Calculated properties

[r2SCAN] CaCe2ThN4 (space group Cmmm, #65): calculated energy band gap = 0.0 eV
[r2SCAN+U] CaCr3(P2O7)2 (space group P21/c, #14): calculated energy band gap = 1.7 eV
[TASK] Ba3Sr3Sb2N2 (space group P63/mmc, #194): calculated energy band gap = 1.7 eV
[HSE06] BaZnOSe (space group Cmcm, #63): calculated energy band gap = 3.0 eV
[r2SCAN] TcSi (space group P213, #198): calculated energy band gap = 0.0 eV
[PBEsol] Pd4Au3 (space group R-3m, #166): calculated energy band gap = 0.0 eV
[evGW0] Ba2AuBi (space group Fm-3m, #225): calculated energy band gap = 1.0 eV
[HSE06] La2MgPtO6 (space group P21/c, #14): calculated energy band gap = 4.0 eV
[DD-r2SCANH with spin-orbit coupling] GaAl3N4 (space group Cm, #8): calculated energy band gap = 5.8 eV; vs experiment: GaAl3N4 (alloy, P63mc): band gap = 5.2 eV (film, doped, 295 K, photoluminescence)
[r2SCAN+U] Sr2CaCu6(BO3)6 (space group C2): calculated energy band gap = 2.1 eV
[HSE06] YScO2(O2) (space group P21/m): calculated energy band gap = 5.4 eV
[PBE0] Y3GaO6 (space group Cmc21, #36): calculated energy band gap = 6.2 eV; vs experiment: band gap = 5.49 eV (powder, UV-visible absorption)
[HSE06] Ba2V2O7 (barium pyrovanadate) (space group P-1, #2): calculated energy band gap = 5.2 eV; vs experiment: band gap = 3.09 eV (powder, UV-visible absorption edge)
[an optimally tuned hybrid] Ca5Al6O14 (space group Cmc21): calculated energy band gap = 7.6 eV
[HSE06] Mg3WN4 (space group Pmn21, #31): calculated energy band gap = 4.9 eV
[HSE06] ε-molybdenum trioxide: calculated energy band gap = 3.3 eV; vs experiment: MoO3 (orthorhombic alpha-MoO3, Pnma): band gap = 3.2 eV
[DD-r2SCANH with spin-orbit coupling] chalcopyrite BeSnAs2: calculated energy band gap = 1.2 eV
[GW (G0W0 from HSE06)] chromatite (calcium chromate), start: HSE06: calculated energy band gap = 5.2 eV
[r2SCAN] Fe7Co (space group Im-3m, #229): calculated energy band gap = 0.0 eV
[HSE06 with spin-orbit coupling] cubic zirconium oxysulfide: calculated energy band gap = 3.5 eV
[r2SCAN+rVV10] Pd4SbAs (space group Cmc21, #36): calculated energy band gap = 0.0 eV
[DD-r2SCANH with spin-orbit coupling] TiNbSbO6 (space group P-1): calculated energy band gap = 3.8 eV
[HSE06] AgSeCN (space group R3m, #160): calculated energy band gap = 2.9 eV
[r2SCAN] Tm6Ni2Sn (space group Immm) (remark: 4f levels left out): calculated energy band gap = 0.0 eV
[HSE06] SnGeSe2 (space group Pm, #6) (remark: without spin-orbit coupling): calculated energy band gap = 0.1 eV
[TASK] Ag2CdSiSeS3 (space group Cm, #8): calculated energy band gap = 2.2 eV
[GW (G0W0 from r2SCAN)] K2BaO2 (space group P-3m1, #164), start: r²SCAN: calculated energy band gap = 4.2 eV
[HSE06] Ti2BN (space group Cmcm): calculated energy band gap = 0.0 eV
[HSE06] Zn3In2Te6 (space group Cm, #8): calculated energy band gap = 1.5 eV
[GW (G0W0 from r2SCAN)] Na2HgO2 (space group I4/mmm, #139), start: r²SCAN: calculated energy band gap = 3.4 eV
[HSE06] Sn3As2Te2S4 (space group R-3m, #166): calculated energy band gap = 0.2 eV
[DD-r2SCANH] KPrTe4 (space group P4/nbm, #125) (remark: 4f levels left out): calculated energy band gap = 1.0 eV